Computed values

Formula  Symmetry  System  measured  Functional  Result
orthorhombic HgSiTe  Pmmn  same cell size and shape as HgSiSe  -  SCAN+rVV10  density of states N(E) averaged over approximately EF ± 0.2 eV 0.370 states/eV per atom
SrInAgSe3  Cmcm  -  -  r2SCAN meta-GGA  calculated density 6.053 g/cm³; average nearest-neighbor distance 2.726 Å; lattice constant a 4.142 Å; b 13.38 Å; c-axis length 10.83 Å; mean bond length between the In site and its 6 nearest neighbours 2.855 Å
Mg2Zn3Se4Te  Imm2  -  -  AK13  effective mass of electrons 0.29 m_0
orthorhombic YInO3  Pna21  -  YInO3 (P63cm): band gap 3.8 eV (powder, diffuse reflectance edge)  PBEsol0  calculated band gap 4.86 eV